Simulation summary

According to LAK, Al5CoW2 in P4/mmm, no. 123 (+1.5% uniaxial strain along [100], other dimensions held) has a computed electronic band gap of 0.00 eV. According to PBE+D3(BJ), W3NbSe4Te4 in Pm, no. 6 (+1.5% shear strain between [010] and [100]) has a ΔE vs. the undeformed cell of 0.999 meV per atom and a shear stress of 0.912 GPa. According to LDA, SnGe in P6_3mc, no. 186 has a C44 of 26.71 GPa. According to PET-MAD-S 1.6 (machine-learned potential), W5Ge3 in P6_3/mcm, no. 193 (+2.25% biaxial strain in the (0001) plane, other dimensions held) has a ΔE vs. the undeformed cell of 24.42 meV per atom and a half-trace of the in-plane stress tensor (compression negative) of 9.853 GPa. At the r²SCAN level, Fe2SbTe in P-6m2, no. 187 shows an average DOS within approximately ±0.2 eV of the Fermi level of 0.889 states/eV per atom, an average electron speed at the Fermi level of 2.772 10⁵ m/s, a degree of spin polarisation around EF of -36.12 % and a highest spin magnetic moment among all atomic sites of 1.928 μB. At the r²SCAN level, PbSnGe2 in R3m, no. 160 shows an atomic volume of 30.3 Å³ per atom. At the HSE06@PBE level, trirutile zinc tantalate shows a computed electronic band gap of 4.70 eV. When ZnTa2O6 (Pbcn) is measured, the band gap is 4.36 eV. At the GGA-PBEsol level, InGa2Sb3 in I-4m2 (+1.2% biaxial strain in the (100) plane) shows a minimum optical phonon frequency ω_min at the Γ point (imaginary modes negative) of 40.07 1/cm. According to Stillinger-Weber (force field), a sheet of WMoS4 (+2% uniaxial strain in its plane, at right angles to a shortest lattice vector) has a ΔE vs. the undeformed cell of 3.770 meV per atom and a 2D uniaxial stress σ (positive in tension) of 2.124 N/m. At the GGA-PBE level, CoAl3 in Pm-3m shows a minimum optical phonon frequency ω_min at the Γ point (imaginary modes negative) of 159.2 1/cm. At the rSCAN level, CoAl (cobalt monoaluminide) in R-3m, no. 166 shows an average DOS within approximately ±0.2 eV of the Fermi level of 0.782 states/eV per atom, an average electron speed at the Fermi level of 3.274 10⁵ m/s, a degree of spin polarisation around EF of -63.77 % and a highest spin magnetic moment among all atomic sites of 1.109 μB. According to r²SCAN, ScAlN2 in Cm has a lattice parameter a of 10.04 Å, a b of 3.022 Å, a lattice parameter c of 8.683 Å, a theoretical density of 4.191 g/cm^3, a mean nearest-neighbor separation of 2.082 Å and a lattice parameter β (conventional cell) of 115.5 degrees. At the optB88-vdW level, NbNaO2S in P4/mmm, no. 123 (at 10 GPa) (remark: doubtful) shows a hole effective mass (harmonic mean over directions) of 0.215 m_e. According to GGA-PBEsol, L21-AlNi2Ti has a C44 of 105.3 GPa, a Poisson's ratio νH in the Hill approximation of 0.324, a vL (polycrystal) of 6.535 km/s, a polycrystalline shear wave velocity of 3.334 km/s and a θD from the mean sound velocity of 481.1 K. In the lab, AlNi2Ti (Fm-3m) shows a Debye temperature of 411 K (calorimetric, low-temperature specific heat). According to PBE+D3(BJ), GaInSSe in Pm, no. 6 (+1.5% uniaxial strain along [100]) has a me* of 0.11 m_e. At the HSEsol level, NaCaAsO4 in Pnma (on the lattice of NaMnAsO4) shows a computed electronic band gap of 5.69 eV.